First-principles data

- TiW2 (Fmmm), (100) surface, 9.5 Å film: PBE calculated E_gap 0.00 eV
- CoCu intermetallic (C2/m, #12), (100) surface, thickness t = 4.1 Å: PBE calculated E_gap 0.00 eV
- Cd₂SSe₂Zn (I-4m2, #119), (100) surface, thickness t = 8.4 Å: LDA calculated E_gap 1.41 eV
- hafnium tin sulfide HfSn₂S₆ (R-3, #148): PBE calculated E_gap 0.50 eV
- InGa4P5 (Cm), (010) surface, 5.8 Å film: HSE06@PBE calculated E_gap 1.13 eV
- gamma-indium monoselenide, nanosheet, 3 monolayers: HSE06 calculated E_gap 1.47 eV [observed: InSe (gamma, layered, R3m): optical gap = 1.69 eV (few layers, 3 layers, 300 K, photoluminescence)]
- TaNbN2 (C2): PBEsol calculated E_gap 0.00 eV
- beta-SbO2 (C2/c), (100) surface, 8.7 Å film: HSE06 calculated E_gap 0.00 eV [observed: bulk SbO2 (Pna21): band gap = 3.26 eV (powder, UV-vis absorption at room temperature)]
- YbH2 (Pnma), (100) surface, 11.3 Å film: r²SCAN+rVV10 (remark: 4f levels left out) calculated E_gap 3.50 eV
- BrCl₂CsPb perovskite (P4/mmm, #123): LDA calculated E_gap 1.69 eV [observed: BrCl2CsPb (alloy, Pnma): band gap = 2.88 eV]
- InTe (C2/m), (110) surface, 8.3 Å film: HSEsol calculated E_gap 0.87 eV [observed: bulk InTe (tetragonal TlSe-type, I4/mcm): band gap = 0.4 eV (77 K, scanning tunnelling spectroscopy)]
- magnesium metasilicate, film, in (100) orientation,, approximately 10 Å thick, indexed in the ordered unit cell, with Sn on the outermost Si sites: HSE06@PBE calculated E_gap 4.18 eV
- rhodium aluminide (R-3m, #166): rVV10 calculated E_gap 0.00 eV
- D022 Ga₃Ta: rSCAN calculated E_gap 0.00 eV
- GeN₄Si₂ (P2₁/m, #11), (001) surface, thickness t = 13.6 Å: RPBE+D3 calculated E_gap 1.51 eV
- Bi₂OSe₂ (P4/nmm, #129), (100) surface, thickness t = 4.0 Å: HSE06@PBE calculated E_gap 1.87 eV
- AlSb (I-4m2), (100) surface, 10.9 Å film: r2SCAN calculated E_gap 0.00 eV [observed: bulk AlSb (phase not stated): band gap = 1.6 eV (indirect, approximate absorption edge, optical absorption)]
- hafnium tetrachloride (P2/c, #13): LDA calculated E_gap 3.84 eV
- Cd₂HgSSe₂ (Imm2, #44), (100) surface, thickness t = 4.3 Å: r2SCAN calculated E_gap 1.84 eV
- lanthanum silver oxide LaAgO₂ (R-3m, #166): PBE+D3 calculated E_gap 3.01 eV
- Hf₂Ti₇ intermetallic (Amm2, #38), (010) surface, thickness t = 6.8 Å: LDA calculated E_gap 0.00 eV
- barium lead tin oxide Ba₆PbSnO₂ (P4/mmm, #123): PBE+D3 calculated E_gap 0.00 eV
- GeO₄Zr (P2₁/m, #11): WC calculated E_gap 3.47 eV
- SnGe (F-43m): LAK calculated E_gap 0.28 eV
- face-centered cubic gold, (001) surface, thickness t = 10.4 Å: r2SCAN calculated E_gap 0.00 eV [observed: bulk Au (Fm-3m): band gap = 0 eV (a metal, no gap)]
- wurtzite CdSe (P63mc): HSE06@PBE calculated E_gap 1.46 eV [observed: band gap = 1.74 eV (hexagonal)]
- zinc-blende GaAs (F-43m): HSE06@PBE calculated E_gap 1.23 eV [observed: band gap = 1.42 eV (cubic, direct)]
- α-magnesium bismuthide (P-3m1, #164), (11-20) surface, thickness t = 9.4 Å: HSE06 calculated E_gap 0.47 eV [observed: Mg3Bi2 (amorphous): band gap = 0.15 eV (film)]
- ordered Hf₀.₅Zr₀.₅S₂ (P2/m, #10): LDA calculated E_gap 0.56 eV
- AlIn₂SSe₂, nanosheet: SCAN calculated E_gap 2.28 eV
- GST (Cm, #8), (010) surface, thickness t = 12.2 Å: HSE06 calculated E_gap 0.78 eV [observed: bulk Ge2Sb2Te5 (alloy, P-3m1): optical gap = 0.5 eV (optical absorption edge)]
- TiWTe8 (P422), (110) surface, 9.1 Å film: HSEsol (remark: doubtful: the step to a band edge, which was taken from another method's bands, may not hold here) calculated E_gap 0.15 eV